1. cubic Ni₂AuAg (No. 225): GAM volume 14.9 Å3/atom
2. cubic Sc₃AlO (No. 221): DFT (LDA) electronic density of states near the Fermi level (within about 0.2 eV) 0.592 states/eV per atom, Hill-averaged shear modulus GH 76.65 GPa, modulus of elasticity (Hill average) 189.3 GPa, C11 220.3 GPa, C12 68.38 GPa, C44 77.10 GPa
3. TiSnPtS6 (P3m1), +3.6% shear strain between [1-100] and [11-20]: HSE06+D3(BJ) calculated min. direct gap 0.864 eV, strain-induced change in total energy 5.095 meV per atom, σ_shear 2.358 GPa
4. Cd4PbS4Se (R3m): DFT-PBEsol effective mass of electrons 0.18 m_e
5. trigonal SrMg₅As₄ (No. 164): PET-OMat-S+D3(BJ) (machine-learned potential) wavenumber of the lowest-lying optical phonon at the Brillouin zone centre (negative if imaginary) 69.36 cm-1, κl,avg (300 K) 2.656 W/m·K, lattice contribution to the thermal conductivity normal to the c axis at 300 K 2.626 W/m·K, phonon thermal conductivity along the c-axis at 300 K 2.715 W/m·K, mean κ_lat of the monoisotopic crystal at T = 300 K 2.676 W/m·K
6. InGa2Al3P6 (Pmm2): DFT-r2SCAN (remark: without LO-TO splitting) highest optical phonon frequency at Γ 453 cm-1
7. 1T-TiS₂: rVV10 volume 19.5 Å3/atom [experiment: volume 18.96 Å³/atom (diffraction)]
8. cubic ordered FeSi₀.₂₅Ge₀.₇₅ (No. 229): DFT-r2SCAN (remark: doubtful) electronic density of states near the Fermi level (within about 0.4 eV) 0.427 states/eV per atom
9. scheelite-type CaMoO4 (I41/a), +1% biaxial strain in the (110) plane: v2-sregTM calculated band-gap energy 3.52 eV [experiment: unstrained CaMoO4 (I41/a): band gap 3.87 eV (powder, optical band gap)]
10. rhombohedral MoV₂C₂ (No. 166): PET-OMAD-S (machine-learned potential) incompressibility 244 GPa
11. tetragonal ordered Ba₀.₅Ca₁.₅Zn (No. 99): DFT-HSE06 (remark: without LO-TO splitting) highest optical phonon frequency at Γ 167 cm-1
12. monoclinic Cd₂Sn₂AsP₃ (No. 5): DFT (LDA) Debye temperature derived from elastic moduli 280.4 K
13. rhombohedral MgBi₂HfO₆ (No. 146), strained +4.5% in shear between [112̄0] and [0001]: DFT-r2SCAN calculated band-gap energy 3.52 eV
14. tetragonal Zr₃In₂Zn (No. 123): DFT-PBEsol resistivity–mean free path product in the basal plane 11.89 10⁻¹⁶ Ω m², c-axis resistivity scaling figure of merit (ρ0λ) 54.32 10⁻¹⁶ Ω m², νH 0.293, longitudinal wave speed cL in a polycrystal 4.717 km s⁻¹, aggregate shear-wave velocity VS 2.551 km s⁻¹, Debye temperature derived from elastic moduli 311.9 K
15. tetragonal CsKOsO₄ (No. 82), lattice parameters set to CsRbOsO₄ values: r2SCAN+D3(BJ)-ATM calculated min. direct gap 1.737 eV
16. ilmenite-type CoMnO₃: AM05+SOC total magnetic moment per atom 0.00 μB per atom [experiment: saturation moment per atom 0.14 μB (ilmenite, approximate, per formula unit)]
17. CdZn4S4Te (R3m), on the lattice of MgZn4S4Te: mBJ calculated min. direct gap 1.348 eV
18. trigonal HgZn₂S₂Te (No. 156): TASK hole effective mass (harmonic mean over directions) 0.283 m_e
19. HfNi5 (Cmmm), -3% biaxial strain in the (100) plane: PET-OMAD-S (machine-learned potential) volume 11.4 Å3/atom
20. tetragonal TaHfW₃ (No. 107), lattice parameters set to TaNbW₃ values: DFT-r2SCAN electronic density of states near the Fermi level (within about 0.2 eV) 0.791 states/eV per atom, direction-averaged Drude plasma frequency 6.762 eV, bare in-plane plasma frequency ωp,ab 7.313 eV, bulk resistivity × MFP, directional mean 6.967 10⁻¹⁶ Ω m², resistivity–mean free path product in the basal plane 5.916 10⁻¹⁶ Ω m², c-axis resistivity scaling figure of merit (ρ0λ) 10.81 10⁻¹⁶ Ω m²
21. tetragonal Cu₅AgSi (No. 123): DFT-PBEsol wavenumber of the lowest-lying optical phonon at the Brillouin zone centre (negative if imaginary) 90.57 cm-1
22. chalcostibite CuSbS2 (Pnma), -2.4% uniaxial strain along [010], other dimensions held: RS-DDH calculated band-gap energy 1.53 eV [experiment: unstrained CuSbS2 (Pnma): band gap 1.5 eV (approximate)]
23. monoclinic CdGa₂Se₂Te₂ (No. 5): DFT-r2SCAN low-frequency dielectric constant 10.8
24. B19 TiPd (Pmma): DFT-PBEsol electronic density of states near the Fermi level (within about 0.2 eV) 1.164 states/eV per atom, average vF 2.949 10⁵ m/s